Simulation summary

Crystal	Space group	Case	measured	Theory	Remark	Result
SrCa₂Ga₄	Immm	+3.6% biaxial (001) strain at constant perpendicular cell length	-	r²SCAN	doubtful: two programs disagree under PBEsol	longest distance from Ga to its first shell of neighbours 2.573 Å
C40 NbSi2	P6422	-	volume = 14.60 Å³/atom (diffraction)	HISS+SOC	-	volume 14.3 Å³/atom
CdMg₂SeTe₂	I-4m2	-	-	GGA-PBEsol	-	elastic Debye temperature 185.1 K
Lu₂ZnTiO₆	R-3	-	-	r²SCAN+D3(BJ)-ATM	-	lowest optical phonon at the zone centre (negative if imaginary) 106.3 cm⁻¹; mean electronic relative permittivity 4.795; long-wavelength refractive index (mean over directions) 2.190; birefringence (extraordinary less ordinary index) 0.017
Rb₂MgCl₄	I4/mmm	-	-	r²SCAN	-	highest zone-centre vibration of the computed cell 276.9 cm⁻¹
KLiMgSe₂	I-4m2	-	-	MACE-MPA-0+D3(BJ) (machine-learned potential)	-	bulk modulus 30 GPa
GaAl2As2Bi	Cm	-	-	GW (G0W0 from HSE06)	-	calculated smallest direct gap 1.190 eV
SrCa₂Au₃	P4/mmm	-	-	r²SCAN+SOC	-	energy of formation -0.80 eV/atom
bcc elemental chromium	-	-	volume = 11.99 Å³/atom (diffraction)	GGA-PBEsol	-	volume 11.1 Å³/atom
In4GaN5	Imm2	-	-	r²SCAN	without LO-TO splitting	top optical phonon 633 cm-1
Ir7Al	Fm-3m	-	-	PET-MAD-S 1.6 (machine-learned potential)	-	shear modulus (Hill average) 161.1 GPa; Young's modulus (Hill average) 400.2 GPa; elastic constant C11 413.0 GPa; elastic constant C12 181.8 GPa; elastic constant C44 201.2 GPa; Poisson's ratio (Hill average) 0.242
Mn4Al3Si	P4/mmm	+0.75% biaxial strain in the (001) plane	-	MACE-MPA-0 (machine-learned potential)	doubtful: it relaxed to a cell whose proportions differ from the given one's by over 8%	energy relative to the unstrained cell 0.330 meV/atom; mean in-plane stress, positive in tension 0.525 GPa
MgCu2VTe4	I-42m	-	-	r²SCAN	without LO-TO splitting	top optical phonon 272 cm-1
MgRh₂In	Fm-3m	-	-	CHGNet 0.3.0 (machine-learned potential)	-	lowest optical phonon at the zone centre (negative if imaginary) 70.37 cm⁻¹
Zr₃HfCN₃	I4mm	-	-	r²SCAN+D3(BJ)	-	density of states within about 0.2 eV of the Fermi level 0.262 states/eV per atom
VW₃CN₃	Amm2	-	-	GGA-PBEsol	without LO-TO splitting	top optical phonon 695 cm-1